First-principles data

Hf5NbC6 (C2/m) by r2SCAN -> average volume per atom 12.2 Å³/atom
FeSiO3 (P21/c) by r2SCAN -> formation energy per atom -2.31 eV per atom [experiment: formation enthalpy -1195.1 kJ/mol (clinoferrosilite, 298.15 K)]
Na15W4O20 (P-1, triclinic) by r2SCAN+U -> average volume per atom 12.2 Å³/atom
Sr4PbO6 (R-3c, rhombohedral) by r2SCAN -> crystal density 6.15 g/cc, ΔE vs. competing phases 36 meV per atom, E_coh per atom 4.95 eV per atom
SrB2O4 (strontium metaborate) (P21/c, monoclinic) by r2SCAN+rVV10 -> crystal density 4.13 g/cc, ΔE vs. competing phases -11 meV per atom, E_coh per atom 6.68 eV per atom
Li7AgGa8Te16(120) slab (P-4, tetragonal) by r2SCAN -> surface energy σ 0.49 J/m²
SrZnSn2O6 (P42/nmc, tetragonal) by r2SCAN+rVV10 -> crystal density 6.71 g/cc, ΔE vs. competing phases 36 meV per atom, E_coh per atom 4.90 eV per atom
CsLa3Ir3Si10 (Amm2, orthorhombic) by r2SCAN -> average volume per atom 20.2 Å³/atom
Li18Cd11Sn9AsHS39(010) slab (P1, triclinic) by r2SCAN -> surface energy σ 0.46 J/m²
PbLa2ZrO7(010) slab (Imma, orthorhombic) by r2SCAN -> surface energy σ 1.10 J/m²
Ag2SiO3 (silver metasilicate) (P212121, orthorhombic), (001) facet by r2SCAN -> surface energy σ 0.73 J/m²
HoNi4In (F-43m, cubic) by r2SCAN -> formation energy per atom -0.40 eV per atom
BeHfTe (P-3m1, trigonal) by r2SCAN+rVV10 -> average volume per atom 20.5 Å³/atom
GdHf6TaO16 (P1, triclinic) by r2SCAN -> K_0 147 GPa
ordered Rb4.5Na0.5CuO3 (C2/m, monoclinic) by r2SCAN -> magnetic moment 0.00 μB per atom
RbScO2 (P63/mmc, hexagonal) by r2SCAN+rVV10 -> magnetic moment 0.00 μB per atom
CsNbSBr4 (C2) by DD-RSH-CAM with spin-orbit coupling -> calculated electronic band gap 3.67 eV
Mg16PdTi15O48 (R3, rhombohedral) by r2SCAN -> average volume per atom 10.2 Å³/atom
B2C3N6 (R-3c) by HSE06 -> formation energy per atom -0.10 eV per atom
Ta2RuAu (I4/mmm, tetragonal) by r2SCAN -> magnetic moment 0.00 μB per atom
Sr3GdB3N6 (R-3m) by PBEsol ΔSCF, scaled to measurement -> estimated energy of the first Ce³⁺ 4f–5d absorption band 2.24 eV
FeCr3N4 (P4/mmm, tetragonal) by r2SCAN -> highest magnetic moment on any atom 3.54 μ_B, magnetization 0.00 T, energy by which FM order is favored over the best competing order -190 meV per magnetic atom
LiGdHg10Se4S8 (P1, triclinic) by r2SCAN+rVV10 (remark: the magnetic order is undecided) -> magnetic moment 0.29 μB per atom
TiNb5Ge6Sb5Te(001) slab (P4mm, tetragonal) by r2SCAN -> surface energy σ 0.39 J/m²